Calculations on spinel CoCr2O4 (Fd-3m) with HSE06+D3 (remark: D3 may have made this false) yield a lattice parameter a of 8.278 Å. Experiment gives CoCr2O4 (Fd-3m) a = 8.34 Å (H1_1 (spinel type), diffraction). With r²SCAN, we obtain for rock-salt SrO (Fm-3m) a lattice parameter a of 5.160 Å. Experiment gives it a = 5.16 Å (rocksalt, 298 K). With vdW-DF3-opt2, we obtain for Magnéli phase V5O9 (P-1, No. 2) a lattice parameter a of 5.461 Å, a b of 7.003 Å, a c of 8.346 Å, an interaxial angle alpha of 69.20 °, a unit-cell angle β of 75.23 ° and a unit-cell parameter γ of 70.88 °. As measured, it has a = 5.467, b = 7.007 Å (X-ray diffraction, on the paper's own axes). With PBE0, we obtain for thallium(I) telluride (Tl2Te) (C2/c, No. 15) a lattice parameter a of 16.079 Å, a b of 9.119 Å, a c of 32.056 Å and a unit-cell angle β of 99.03 °. Calculations on RbCaF3 (Pm-3m) with revTPSS yield a lattice parameter a of 4.485 Å. In experiments on it, a = 4.445 Å (diffraction). With PBE, we obtain for matlockite-type lanthanum oxychloride a lattice parameter a of 4.132 Å and a c of 6.994 Å. In experiments on it, a = 4.11, c = 6.87 Å (PbFCl type). With PBE, we obtain for K2Te (Fm-3m) a lattice parameter a of 8.230 Å. When it is measured, a = 8.15 Å (fluorite, X-ray diffraction). With optB88-vdW, we obtain for tetragonal pentamolybdenum trisilicide a lattice parameter a of 9.705 Å and a c of 4.926 Å. Experiment gives it a = 9.642, c = 4.905 Å (W5Si3 type). Calculations on Rb3Nb2AsSe11 (Cc, No. 9) with revPBE+D3 yield a lattice parameter a of 14.905 Å, a b of 13.031 Å, a c of 9.896 Å and a unit-cell angle β of 99.36 °. Calculations on gamma(H)-Bi2MoO6 with r²SCAN yield a lattice parameter a of 17.296 Å, a b of 22.561 Å, a c of 5.600 Å and a unit-cell angle β of 90.56 °. Calculations on LaOs2 (P63/mmc, No. 194) with LDA yield a lattice parameter a of 5.282 Å and a c of 9.106 Å. As measured, it has a = 5.419, c = 9.083 Å (MgZn2 type (C14)). With PBE, we obtain for β-germanium disulfide (P21/c, No. 14) (remark: it relaxed far from the starting structure) a lattice parameter a of 6.882 Å, a b of 16.602 Å, a c of 13.352 Å and a unit-cell angle β of 91.58 °. In experiments on GeS2 (P21/c), a = 6.695, b = 16.037, c = 11.423 Å (monoclinic layered, single crystal, 300 K, single-crystal X-ray diffraction, on the paper's own axes). With rev-vdW-DF2, we obtain for Pd2ZrIn (Fm-3m, No. 225) a lattice parameter a of 6.582 Å. Measurements on it find a = 6.553 Å (polycrystal, powder X-ray diffraction). With MS2, we obtain for sulvanite (Cu3VS4) a lattice parameter a of 5.367 Å. As measured, it has a = 5.38 Å (H2_4, diffraction). Calculations on double perovskite lanthanum magnesium titanate with r²SCANh yield a lattice parameter a of 5.547 Å, a b of 5.575 Å, a c of 9.604 Å and a unit-cell angle β of 125.20 °. Experiment gives it a = 5.564 Å (powder XRD, on the paper's own axes). Calculations on zinc-blende beryllium selenide with optB88-vdW yield a lattice parameter a of 5.182 Å. As measured, it has a = 5.139 Å (sphalerite, 298 K). With r²SCAN+D3, we obtain for ReO3-type scandium fluoride a lattice parameter a of 4.024 Å. In the lab, ScF3 (Pm-3m) shows a = 4.013 Å (300 K, diffraction). Calculations on thallium vanadium sulfide (Tl3VS4) (I-43m, No. 217) with HSE06 yield a lattice parameter a of 7.639 Å. When Tl3VS4 (I-43m) is measured, a = 7.504 Å (diffraction). Calculations on ZrPt (Cmcm, No. 63) with r²SCAN-L yield a lattice parameter a of 3.453 Å, a b of 10.412 Å and a c of 4.300 Å. With optB86b-vdW, we obtain for CsInTe2 (C2/c, No. 15) a lattice parameter a of 12.375 Å, a b of 12.376 Å, a c of 18.221 Å and a unit-cell angle β of 99.69 °. Calculations on titanite-type CaSi2O5 (C2/c) with r²SCAN+D4 yield a lattice parameter a of 6.331 Å, a b of 8.377 Å, a c of 6.544 Å and a unit-cell angle β of 113.23 °. In the lab, it shows a = 6.342 Å (single crystal, single-crystal X-ray diffraction at room pressure, on the paper's own axes). Calculations on orthorhombic palladium diselenide with PBE0 yield a lattice parameter a of 5.700 Å, a b of 5.853 Å and a c of 8.923 Å. When PdSe2 (Pbca) is measured, a = 5.72, b = 5.8, c = 7.67 Å (diffraction, on the paper's own axes). With LAK, we obtain for dithallium tritelluride (Tl2Te3) (Cc, No. 9) a lattice parameter a of 12.531 Å, a b of 7.277 Å, a c of 10.900 Å and a unit-cell angle β of 122.75 °. Calculations on Heusler Ru2TiSn with PBE yield a lattice parameter a of 6.294 Å. With r²SCAN, we obtain for Ba3InS4Cl (I4/mcm, No. 140) a lattice parameter a of 8.407 Å and a c of 14.494 Å. Experiment gives it a = 8.361, c = 14.381 Å (296 K, diffraction). With vdW-DF-cx, we obtain for orthorhombic SrPbO3 (Pnma) a lattice parameter a of 6.042 Å, a b of 8.362 Å and a c of 5.879 Å. As measured, it has a = 5.955 Å (298 K, powder XRD, on the paper's own axes). With r²SCAN+U, we obtain for Ca3Cr2Si3O12 garnet a lattice parameter a of 12.008 Å. Experimentally, it has a = 11.97 Å (uvarovite). With RPBE, we obtain for NdN (Fm-3m) a lattice parameter a of 5.203 Å. When NdN (Fm-3m) is measured, a = 5.14 Å (NaCl type, structure type probable). Calculations on B2 cobalt aluminide (Pm-3m, No. 221) with revPBE+D3 yield a lattice parameter a of 2.805 Å. In the lab, it shows a = 2.854 Å (β). With vdW-DF3-opt2, we obtain for ordered chalcopyrite zinc tin phosphide a lattice parameter a of 5.661 Å and a c of 11.362 Å. In experiments on ZnSnP2 (I-42d), a = 5.65, c = 11.3 Å. Calculations on TmAu3 (Pmmn, No. 59) with r²SCAN0 yield a lattice parameter a of 4.954 Å, a b of 6.079 Å and a c of 5.047 Å. Experimentally, TmAu3 (Pmmn) has a = 5.068, b = 6.03, c = 4.93 Å (diffraction, on the paper's own axes). Calculations on Cr5B3 (I4/mcm, No. 140) with r²SCAN yield a lattice parameter a of 5.408 Å and a c of 9.860 Å. As measured, it has a = 5.46 Å (Cr5B3 type).